Computed values

Compound  Symmetry  Case  Theory  Remark  Result  experimental value
In4Al4PAs7  R3m  neutral Al vacancy (site 3 of 4), 48-atom cell  DFT-LDA  doubtful: the moment doesn't fit the electron count, so bands are partly filled on this k-mesh  net spin moment of the cell 0.505 μB; largest spin moment on one atom 0.086 μB  -
CaSiF6  Fm-3m  neutral Si vacancy, 32-atom cell  r2SCAN+SOC  -  net spin moment of the cell 3.999 μB; largest spin moment on one atom 0.611 μB; largest orbital moment on one atom, in size 0.031 μB  -
BrCsO4  I41/amd, no. 141  neutral vacancy on the bromine sublattice (VBr), 24-atom cell  DSH  doubtful: the run may have ended in a false, metastable or unconverged electronic or spin state  net spin moment of the cell 3 μB; largest spin moment on one atom 0.563 μB  -
ordered K1.5Na0.5ZnSn  Pm, no. 6  neutral interstitial hydrogen atom (H_i), 32-atom cell  r2SCAN+rVV10  doubtful  net spin moment of the cell 0.250 μB; largest spin moment on one atom 0.014 μB  -
iron aluminum fluoride FeAlF6  R-3, no. 148  neutral vacancy on the aluminum sublattice (VAl), 32-atom cell  r2SCAN meta-GGA  -  net spin moment of the cell 17 μB; largest spin moment on one atom 4.213 μB  -
cesium strontium bismuth bromide CsSrBiBr6  P312, no. 149  neutral bismuth-on-bromine antisite defect (BiBr), 27-atom cell  DFT (PBEsol)  -  net spin moment of the cell 2 μB; largest spin moment on one atom 0.936 μB  -
wolframite-type scandium niobate  P2/c, no. 13  niobium-site erbium (ErNb), 1 in 4  r2SCAN meta-GGA  -  net spin moment of the cell 5 μB; largest spin moment on one atom 3.185 μB  -
TaCo2Al  Fm-3m  -  r2SCAN meta-GGA  -  net spin moment of the cell 16 μB; largest spin moment on one atom 1.171 μB  ordered moment = 0.75 μB (for Co)
MnTiF6 (manganese(II) hexafluorotitanate)  Fm-3m, no. 225  neutral vacancy on the manganese sublattice (VMn), 32-atom cell  DFT-LDA  -  net spin moment of the cell 13 μB; largest spin moment on one atom 4.116 μB  -
CoLaMnO7Sr2  I4mm, no. 107  neutral vacancy on the strontium sublattice (VSr) (9-fold site), 48-atom cell  HSEsol  doubtful  net spin moment of the cell 14 μB  -
TiP2O6F2  P-3  Ge substituting for P, 1 in 6  rVV10  doubtful: the moment doesn't fit the electron count, so bands are partly filled on this k-mesh  net spin moment of the cell 0.569 μB; largest spin moment on one atom 0.033 μB  -
chalcopyrite AIS  -  indium-site zirconium (ZrIn), 25% Zr  BLYP  doubtful: the moment doesn't fit the electron count, so bands are partly filled on this k-mesh  net spin moment of the cell 0.625 μB; largest spin moment on one atom 0.282 μB  -
orthorhombic perovskite cadmium metastannate  -  tin-site vanadium, 1 in 8  DFT (PBEsol)  -  net spin moment of the cell 0.926 μB; largest spin moment on one atom 0.767 μB  -
3R β-CCuNS  R3m, no. 160  copper-site vanadium, 6.25% V  DFT (PBEsol)  -  net spin moment of the cell 4 μB; largest spin moment on one atom 2.153 μB  -
strontium aluminum hafnium oxide Sr3Al2Hf3O12  R3, no. 146  neutral hafnium-on-aluminum antisite defect (HfAl) (site 2 of 2), 40-atom cell  r2SCAN meta-GGA  -  net spin moment of the cell 0.907 μB; largest spin moment on one atom 0.103 μB  -
Na2LaO6I  R-3  N substituting for O, 1 in 18  r2SCAN meta-GGA  -  net spin moment of the cell 1 μB; largest spin moment on one atom 0.695 μB  -
Ba2In2O5 (barium indate)  Pmm2, no. 25  neutral interstitial hydrogen atom (H_i), 36-atom cell  r2SCAN+rVV10  -  net spin moment of the cell 1 μB; largest spin moment on one atom 0.150 μB  -
ordered CdSe0.75Te0.25  P-4m2, no. 115  selenium-site bismuth (BiSe) (site 2 of 2), 1 in 12  r2SCAN meta-GGA  doubtful  net spin moment of the cell 0.333 μB; largest spin moment on one atom 0.113 μB  -
GaAlS2Se  Cm  neutral Al vacancy, 30-atom cell  TM  doubtful  net spin moment of the cell 1 μB  -
Al5Ga3N7P  P3m1, no. 156  aluminum-site cadmium (CdAl) (site 1 of 5), 1 in 15  HSE03  doubtful  net spin moment of the cell 0.000 μB; largest spin moment on one atom 0.000 μB  -
Ag2SiTe4Zn  I-42m, no. 121  silicon-site antimony (SbSi), 1 in 5  r2SCAN meta-GGA  doubtful  net spin moment of the cell 0.253 μB; largest spin moment on one atom 0.031 μB  -
stannite CdCu2GeTe4  -  copper-site chromium (CrCu), 1 in 8  MS0  doubtful: the moment doesn't fit the electron count, so bands are partly filled on this k-mesh  net spin moment of the cell 4.63 μB; largest spin moment on one atom 3.965 μB  -
NiTa2O6 (nickel tantalate)  P42/mnm, no. 136  nickel-site arsenic (AsNi), 1 in 4  AM05  -  net spin moment of the cell 5 μB; largest spin moment on one atom 1.402 μB  -
MnO2S2Sr2Zn  Cm, no. 8  zinc-site mercury (HgZn), 1 in 4  DFT (PBEsol)  -  net spin moment of the cell 0.000 μB; largest spin moment on one atom 3.574 μB  -